First-principles data

| Compound | Space group | Functional | K0 [GPa] | experimental value |
|---|---|---|---|---|
| GaIr₂Ti | I4/mmm, no. 139 | PET-OMat-S (machine-learned potential) | 226 | - |
| Bi₂AcLi₂K | P3̄m1, no. 164 | SevenNet-0 (machine-learned potential) | 23 | - |
| Co₂PtAl₅ | I4/mmm, no. 139 | r2SCAN | 163 | - |
| TiNb₂O₆ | C2/c, no. 15 | MACE-MPA-0 (machine-learned potential) | 156 | - |
| molybdenum ditelluride | C2/m, no. 12 | r²SCAN+rVV10 | 38 | MoTe2 (P63/mmc): bulk modulus = 39.41 GPa (powder, synchrotron X-ray diffraction in a diamond anvil cell) |
| Ru5InAl4 | P4/mmm | PBEsol | 211 | - |
| tin(IV) selenide | R3̄m, no. 166 | LDA | 33 | - |
| CoBaS₂O₈ | R3̄, no. 148 | MACE-MPA-0 (machine-learned potential) | 46 | - |
| Cu₂AgSc₂ | I4/mmm, no. 139 | PBEsol | 103 | - |
| Rh₂MgS₄ | Fd3̄m, no. 227 | PET-OMat-S (machine-learned potential) | 98 | - |
| cubic Laves phase Fe₂Hf | - | PBEsol | 184 | - |
| Fe3CoPt2 | C2/m | SevenNet-0 (machine-learned potential) | 110 | - |